We ran DFT-LDA on α-PbO and found that its calculated E_g (direct) is 2.078 eV. When it is measured, the smallest direct gap is 2.84 eV (300 K, optical absorption).
When rhombohedral LiHg5O3F5 in R3m, rhombohedral (constrained to the LiCd5O3F5 lattice) is calculated with DFT (PBEsol) (remark: doubtful), the near-Fermi-level density of states (DOS, window half-width ≈ 0.4 eV) is 0.121 states/eV per atom.
When monoclinic SnHf6Ge7 in C2/m, monoclinic is calculated with DFT (PBEsol), the formation energy from the elements is -0.36 eV per atom.
When a freestanding sheet of WMoO6 (uniaxial ε = +2.4% along the shortest lattice translation) is calculated with r2SCAN meta-GGA (remark: doubtful), the IP is 8.42 eV.
We ran PET-OMAD-S+D3(BJ) (machine-learned potential) on monoclinic Cu2In2S3Se in C2, monoclinic (uniaxially strained by -0.5% along [010]) and found that its mean atomic volume is 20.9 A^3/atom.
When Cd2SeTe in P-4m2 is calculated with r2SCAN meta-GGA, the formation energy from the elements is -0.64 eV per atom.
When rhombohedral ScGa2AlO6 in R3, rhombohedral is calculated with DFT-LDA, the incompressibility is 228 GPa.
We ran WC on tetragonal RhNiAl2 in P4/mmm, tetragonal and found that its near-Fermi-level density of states (DOS, window half-width ≈ 0.2 eV) is 0.544 states/eV per atom and its average electron speed at the Fermi level is 5.023 10⁵ m/s.
When scheelite-type PbWO4 in I41/a is calculated with PET-OMAD-S (machine-learned potential), the mean atomic volume is 14.8 A^3/atom. Experiment gives it a volume of 15.04 Å³/atom (290 K, diffraction).
When monoclinic ZrHf3Si4 in Pm, monoclinic (+1.2% isotropic strain within the (001) plane) is calculated with DFT (PBEsol), the near-Fermi-level density of states (DOS, window half-width ≈ 0.2 eV) is 0.235 states/eV per atom.
We ran DFT (PBE) on tetragonal MgPb in P4/mmm, tetragonal and found that its calculated energy gap is 0.00 eV.
We ran DFT (PBEsol) on Sr3SbCl3 in Pm-3m and found that its D_calc is 3.406 g/cm3, its average nearest-neighbor distance is 3.104 Å, its a-axis length is 6.209 Å and its average Sb-site bond length (6 nearest neighbors) is 3.104 Å.
When orthorhombic Ni3AgAl4 in Cmmm, orthorhombic (+1.5% biaxial strain in (001), no Poisson relaxation) is calculated with DFT (PBEsol), the near-Fermi-level density of states (DOS, window half-width ≈ 0.2 eV) is 0.326 states/eV per atom and the mean in-plane stress (negative in compression) is 4.566 GPa.
When InGaNAs in P3m1 is calculated with PBE+D3(BJ), the near-Fermi-level density of states (DOS, window half-width ≈ 0.2 eV) is 0.101 states/eV per atom.
We ran DFT (PBE) on monoclinic HfTa2Nb4N7 in Cm, monoclinic (-0.5% isotropic strain within the (001) plane) and found that its a-axis length is 10.31 Å, its cell length b is 3.088 Å, its lattice constant c is 9.625 Å, its D_calc is 10.99 g/cm3, its average nearest-neighbor distance is 2.181 Å and its d_min(Ta–first shell) is 2.119 Å.
We ran PET-OMat-S (machine-learned potential) on NbW2GeSi5 in Cm and found that its polycrystalline shear modulus in the Voigt-Reuss-Hill approximation is 143.2 GPa, its Young's modulus (Voigt–Reuss–Hill average) is 343.7 GPa, its isotropic Poisson ratio (VRH) is 0.200, its longitudinal wave speed c_L in a polycrystal is 6.633 km/s, its polycrystalline transverse sound velocity is 4.064 km/s and its Debye temperature from elastic wave velocities is 549.9 K.